## Ta4Mo3Ir (Pmmm, No. 47), ε_biax = +2.4% in the (001) plane, all other strains zero
LDA results
mean density of states in a window of roughly ±0.2 eV centred on E_F: 0.592 states/eV per atom

## InGaS3 (P61, No. 169), (0001) in-plane biaxial strain of +1%
PBEsol results
CBM effective mass: 0.22 m0

## Ti5Al3 (Cmmm)
EAM (force field) results
G_VRH: 22.73 GPa
E_VRH: 62.07 GPa
isotropic Poisson ratio (VRH): 0.365
longitudinal sound velocity v_l (polycrystalline): 5.326 km s⁻¹
polycrystalline shear wave velocity: 2.454 km s⁻¹
Θ_D (elastic): 316.4 K

## Cu3Ni (P63/mmc, No. 194)
MS-PBEl results
E_form: 0.0 eV atom⁻¹

## Na4MgSi2Se6 (C2, No. 5)
LAK results
remark: doubtful
direction-averaged hole mass m_h (harmonic mean): 1.432 m0

## VNi (Pm-3m, No. 221)
rev-vdW-DF2 results
net magnetic moment μ: 0.6 μ_B/atom

## Fe3Ni5 (R-3m, No. 166), at 7.5 GPa
r2SCAN results
dilatation ΔV/V: -3.467 %

## C5H5NTe3 (P-1, No. 2)
HISS results
calculated band gap E_g: 0.9 eV

## Hf4Mn2Fe3Co3 (R-3m)
PBEsol results
volume per atom: 13 Å³/atom

## GeSb4S7 (P-3m1, No. 164), (0001) in-plane biaxial strain of -0.75%
r2SCAN+rVV10 results
CBM effective mass: 0.23 m0

## Pd4Co5Ni (P-6m2)
PBEsol+DMFT results
calculated band gap E_g: 0.0 eV

## alpha-CuGaO2
PBEsol results
calculated minimum direct band gap: 1.650 eV
measured: CuGaO2 (Pna21): optical gap 1.47 eV (at an unstated temperature, by diffuse reflectance, on a powder)

## ordered Sr0.5Ca0.5F2 (P4/mmm, No. 123), (001) in-plane biaxial strain of -3%
PET-OMAD-S (machine-learned potential) results
volume per atom: 14 Å³/atom

## CoC6N6H3 (P-31m, No. 162)
HSE06 results
cell length a: 6.510 Å
unit cell dimension c: 5.531 Å
density ρ: 1.784 g/cm^3
average nearest-neighbor distance: 1.216 Å
measured: a = 6.412, c = 5.718 Å (8 K, neutron powder diffraction)

## BaIrPtSe6 (P312)
r2SCAN results
mean density of states in a window of roughly ±0.2 eV centred on E_F: 0.798 states/eV per atom

## LaZrNO2 (Imma, No. 74)
MACE-MPA-0+D3(BJ) (machine-learned potential) results
remark: without LO-TO splitting
highest phonon wavenumber at q = 0 (without LO–TO splitting): 753 cm^-1

## Ca2IrGaO6 (C2/m, No. 12)
WC results
net magnetic moment μ: 0.2 μ_B/atom

## WFeRu6 (P4/mmm, No. 123)
r2SCAN results
remark: not the ground state
bulk modulus B_0: 301 GPa

## ZrTa6C7 (C2/m), +3% biaxial strain in the (001) plane
SCAN results
calculated band gap E_g: 0.0 eV

## RuNi3Cu4 (Cmm2, No. 35), under +2.25% shear between [010] and [100]
r2SCAN results
mean density of states in a window of roughly ±0.2 eV centred on E_F: 0.923 states/eV per atom
electron spin polarization in an energy window around E_F: -49.07 %
largest atomic spin magnetic moment: 1.043 μB

## ordered In0.4Ga0.6P (Cm, No. 8), [010] axis strained by +2.4%, remaining dimensions unchanged
PBEsol results
CBM effective mass: 0.07 m0

## ZrMo6P4 (P-6m2)
WC results
calculated band gap E_g: 0.0 eV

## ordered Mg0.5Cd0.25Zn0.25Te (I-42m, No. 121), (001) in-plane biaxial strain of +1%
HSE06 results
cell length a: 6.476 Å
unit cell dimension c: 25.25 Å
density ρ: 4.623 g/cm^3
average nearest-neighbor distance: 2.733 Å
shortest Te nearest-neighbour distance: 2.683 Å
d_max from Te to its first coordination shell: 2.838 Å

## LaPtSbO6 (P-31c)
PBEsol results
E_form: -1.9 eV atom⁻¹